Computed values

At the PET-MAD-S 1.6 (machine-learned potential) level, a neutral Si vacancy in hexagonal diamond Si [P63/mmc] (36-atom cell, from the pure elements) shows a formation enthalpy of 4.13 eV. Measurements on Si (Fd-3m) find a vacancy formation energy of 3.6 eV (error 0.2 eV).
According to DFT-PBE, the (100) surface of argutite (germanium(IV) oxide) (thickness t = 11.2 Å) has an electron affinity χ of 6.50 eV.
At the DFT-r2SCAN level, Cs2Pd3S4 [Fmmm] (remark: doubtful: it includes the strain energy of another functional's geometry) shows a heat of formation of -0.90 eV atom⁻¹.
According to DFT-PBEsol, FeMn [P4/mmm] (remark: doubtful) has an average volume per atom of 10.1 Å³/atom.
According to DFT-r2SCAN, a mercury-on-indium substitution (Hg_{In}) (site 1 of 7) in In7As6Sb [R3m] (doped with 4.76% mercury) has a calculated highest occupied to lowest unoccupied eigenvalue gap of 0.000 eV.
At the DFT-PBEsol level, Al2Co [I4/mmm] shows a compression modulus of 152 GPa.
At the vdW-DF level, SnSi3CGe3 [Cm] shows a calculated minimum direct energy gap of 0.401 eV.
According to HSE06@PBE, a neutral Sn vacancy in a sheet of BaSnF4 (24-atom cell) has a valence band maximum below the vacuum level of 6.17 eV.
According to r2SCAN+rVV10, a sheet of Si2CO2 [I-4m2] (3 layers) has a calculated minimum direct energy gap of 3.245 eV.
According to PBE+D3(BJ), a sheet of Sn4S3Se5 [Pm] (2 layers) (remark: doubtful) has an electron effective mass of 0.34 m₀.
According to DFT-PBE, neutral interstitial boron (B_{i}) in nickel [I4/mmm] (biaxial ε∥ = +1.5% on (001), 27 atoms/cell) has a maximum host-atom displacement of 0.143 Å.
At the PET-OMAD-S (machine-learned potential) level, zinc germanium dinitride [R3m] shows an average volume per atom of 11.5 Å³/atom. Experimentally, ZnGeN2 (Pna21) has a volume of 11.40 Å³/atom (diffraction).
According to r2SCAN+rVV10, a sheet of ScGe2SbS5 [P3m1] (1 layer) has a heat of formation of -0.77 eV atom⁻¹.
At the optB88-vdW level, the BiTlSeTe (11-20) surface [R3m] (thickness t = 8.7 Å) (remark: doubtful: it includes the strain energy of another functional's geometry) shows an E_surf of 0.42 J/m^2.
At the DFT-PBE level, B1 zinc monoxide (remark: doubtful) shows an a-axis lattice constant of 4.330 Å. Experiment gives ZnO (Fm-3m) a = 4.28 Å (rock salt, high-pressure allotrope).
At the PET-MAD-S 1.6 (machine-learned potential) level, Zn8Se2Te5S [Pm] shows a VRH shear modulus G of 25.66 GPa, an E_VRH of 66.12 GPa, a highest Γ-point phonon frequency of the simulation cell of 284.0 1/cm, a mixing energy relative to Zn4SeTe3 and Zn4SeS3 in the R3m structure of 18.93 meV per atom, a Poisson's ratio (Voigt–Reuss–Hill average) of 0.288 and a polycrystalline longitudinal sound velocity of 3.989 km s⁻¹.
According to SevenNet-l3i5 (machine-learned potential), AlScLa2O6 [R-3] (remark: doubtful: the cell is unstable against strain in DFT) has a second-order elastic constant C44 of 64.10 GPa, a Poisson's ratio (Voigt–Reuss–Hill average) of 0.305, a polycrystalline longitudinal sound velocity of 6.662 km s⁻¹, a vt (polycrystal) of 3.528 km s⁻¹ and a Debye characteristic temperature from elastic data of 508.1 K.
According to DFT (LDA), P substituting for Se in Sn3S4Se2 [P-3m1] (1 in 8) (remark: doubtful: the moment doesn't fit the electron count, so bands are partly filled on this k-mesh) has a total magnetic moment per cell of 0.778 μ_B and a largest atomic spin magnetic moment of 0.294 μ_B.
According to DFT-PBE, GaNaSSe [P3m1] has a second-order elastic constant C44 of 18.32 GPa, a Poisson's ratio (Voigt–Reuss–Hill average) of 0.298, a polycrystalline longitudinal sound velocity of 4.410 km s⁻¹, a vt (polycrystal) of 2.367 km s⁻¹ and a Debye characteristic temperature from elastic data of 286.6 K.
At the DFT-PBE level, thortveitite-type indium digermanate [C2/m] shows a calculated band gap of 1.76 eV. Measurements on In2Ge2O7 (C2/m) find a band gap of 4.43 eV.
At the MACE-MPA-0+D3(BJ) (machine-learned potential) level, ferroelectric lithium metatantalate shows a highest Γ-point phonon frequency of the simulation cell of 906.1 1/cm.
According to PET-OMat-S (machine-learned potential), Mg3ZnCd6In6 [P1] has a heat of formation of -0.01 eV atom⁻¹.
At the DFT-PBEsol level, InSr3N3 [P63/m] shows a calculated band gap of 0.34 eV.
According to DFT-PBEsol, V substituting for Sn in SnGeO4 [Cmmm] (1 in 4) has an a-axis lattice constant of 6.417 Å, a length of lattice vector b of 6.503 Å, a cell length c of 3.022 Å, an average distance from the dopant site to its 6 nearest neighbors of 1.944 Å and an atomic volume change ΔΩ/Ω0 of -2.483 %.
At the HSE06@PBE level, a neutral missing phosphorus atom (V_{P}) in aluminium orthophosphate [I-4] (biaxial ε∥ = -1% on (001), 48 atoms/cell) shows a calculated highest occupied to lowest unoccupied eigenvalue gap of 3.028 eV, a total magnetic moment per cell of 5 μ_B and a largest atomic spin magnetic moment of 0.754 μ_B.
At the PET-OMAD-S (machine-learned potential) level, Ti2Te2P [R-3m] (remark: doubtful: it includes the strain energy of another functional's geometry) shows a heat of formation of -0.96 eV atom⁻¹.
At the GFN1-xTB (tight binding) level, Si4GeC2Sn [Cm] shows a calculated band gap of 0.00 eV.
At the RPBE+U level, a neutral O interstitial in TiMoAl6 [C2/m] (24-atom cell) shows a density of states within about 0.4 eV of the Fermi energy of 0.291 states/eV per atom.
At the PET-OMat-S (machine-learned potential) level, InAl2Sc3N6 [Cm] shows a heat of formation of -1.23 eV atom⁻¹.
According to PET-OMat-S (machine-learned potential), a neutral N interstitial in Hf2CN [R-3m] (28-atom cell, from the pure elements) has a formation enthalpy of 2.65 eV.
At the PBE+D3 level, the CuAgAs2S2 (100) surface [Pmn21] (thickness t = 3.9 Å) shows a calculated band gap of 0.35 eV.
According to optB88-vdW, Ag3Cd2Mg [P-3m1] has a density of states within about 0.4 eV of the Fermi energy of 0.263 states/eV per atom.